Simulation summary

1. W₂TbLiO₈ (P2, #3): DFT (r2SCAN) (remark: 4f moments left out) magnetic moment 0.00 μB per atom
2. HgCu₂PbS₄ (I-42m, #121): hybrid DFT (HSE06) magnetic moment 0.00 μB per atom
3. AlPO₄ (aluminium orthophosphate) (C222₁, #20): r²SCAN+D4 volume 13.9 Å³ per atom; vs measured: AlPO4 (P3121): volume 12.86 Å³/atom (diffraction)
4. Ba2TaN3 (C2/c): DFT (r2SCAN) magnetic moment 0.00 μB per atom
5. Al₅NaGe (I4/mmm, #139): r²SCAN+rVV10 spin polarisation of the current, negative for the minority spin 0.0 %, root-mean-square Fermi velocity 9.08 10⁵ m/s, lowest plasma frequency of any direction 1.28 eV, resistivity times mean free path 13.1 10⁻¹⁶ Ω m², resistivity times mean free path, along the best axis 8.9 10⁻¹⁶ Ω m², resistivity times mean free path, along the worst axis 198.7 10⁻¹⁶ Ω m²
6. TiCsOF₃ (P-62m, #189): hybrid DFT (HSE06) theoretical band gap 4.54 eV
7. CsBa2I4Cl (I4/mcm): r²SCAN+rVV10 lowest optical vibration 28 cm⁻¹, top vibration frequency 144 cm⁻¹
8. Sr2In5Al (P4/mmm): DFT (r2SCAN) share of sunlight that a flat surface absorbs 18 %, plasmonic quality −ε1/ε2 at 532 nm 2.00, reflectance at 532 nm 82 %, transmittance of daylight through a film 10 nm thick 25 %, contrast of the reflectance between polarisations at 532 nm 0 points
9. Ir₃La₂CaC₃ (Pmmm, #47): a learned potential, which relaxed it where DFT didn't volume, as a learned potential alone relaxes it 18.21 Å³ per atom, formation energy, as a learned potential alone relaxes it -0.292 eV per atom, energy above rivals, as a learned potential alone relaxes it 177 meV per atom
10. PtMgLiP (F-43m, #216): DFT (r2SCAN) volume 14.2 Å³ per atom
11. RbCdAs3O6 (Pbcm): DFT (r2SCAN) formation energy -1.39 eV per atom
12. NiSi3P4 (P-43m): r²SCAN, of the electrons alone, at long wavelengths refractive index 4.120, birefringence 0.000
13. InTeCl (indium telluride chloride) (P3m1, #156): HSE06+D3 theoretical band gap 2.55 eV
14. HgTlLiTe₂ (I-4m2, #119): r²SCAN+rVV10 static dielectric constant 47.2
15. AuI (aurous iodide) (P4/nmm, #129): HSE06+D3 magnetic moment 0.00 μB per atom
16. RhMgH (P4/mmm, #123): phonons alone in r²SCAN, at 300 K mean free path of electrons at 300 K in r2SCAN 23.5 nm
17. Ge₃Te₂Br₂ (R-3m, #166): r²SCAN+rVV10, averaged at 300 K mean hole mass 0.36 mₑ
18. Sn₂OF₂ (C2/m, #12): r²SCAN+rVV10 with independent particles and HSE06's gap, at long wavelengths long-wave birefringence by independent particles 0.187, long-wave refractive index by independent particles 2.12
19. ordered K₀.₅Na₀.₅TlSe₂ (I422, #97): DFT (r2SCAN) electronic permittivity 7.51
20. TiSCl (Pmmn), wavelength: 443, thickness: 10: DFT (r2SCAN) yellowness b* -5, chroma C* 5, share of sunlight that a flat surface absorbs 63 %, transmittance of daylight through a film 10 nm thick 62 %, width of the hyperbolic range of photon energy 1.41 eV, contrast of the reflectance between polarisations at 443 nm 11 points
21. KBa2NbS4F2 (P-1): r²SCAN+rVV10 theoretical band gap 2.56 eV
22. BaCdGe (P63/mmc): DFT (r2SCAN) formation energy -0.58 eV per atom
23. Ni₂LuLiB₈ (Amm2, #38): DFT (r2SCAN) shear modulus 142 GPa, Young's modulus 342 GPa
24. Ga2S3 (Cmc21): r²SCAN+rVV10 volume 21.6 Å³ per atom; vs measured: Ga2S3 (Cc): volume 21.34 Å³/atom (294 K, diffraction)
25. NiAl5 (I4/mcm): DFT (r2SCAN) phonon-limited resistivity at 300 K 14.5 μΩ cm
26. NiSrSi₃ (I4mm, #107): phonons alone in r²SCAN, at 300 K mean free path of electrons at 300 K in r2SCAN 8.3 nm
27. K2RhInH6 (Fm-3m): hybrid DFT (HSE06) theoretical band gap 0.91 eV
28. Rb₂SiO₃ (rubidium silicate) (Cmcm, #63): DFT (r2SCAN) density 3.72 g/cm³, cohesive energy 4.92 eV/atom
29. Ru₂YGe₂ (I4/mmm, #139): DFT (PBEsol) phonon-limited resistivity at 300 K along the best direction 14.32 μΩ cm, ratio of the highest to the lowest resistivity by direction 1.96, phonon-limited resistivity at 77 K by Ziman's formula 3.59 μΩ cm, rise of the phonon-limited resistivity with temperature at 300 K 0.36 % per K, Drude lifetime of the electrons at 300 K 11.6 fs, plasma energy in PBEsol 4.46 eV
30. In₃Ta₃O₁₂B₂ (P-62m, #189): hybrid DFT (HSE06) theoretical band gap 2.19 eV
31. GaTa₃B₄ (P-6m2, #187): r²SCAN with the coupling to phonons Sommerfeld coefficient γ in r2SCAN 7.82 mJ/(mol K²)
32. CoThBN (P4/nmm, #129): PBEsol with the coupling to phonons Sommerfeld coefficient γ 4.53 mJ/(mol K²)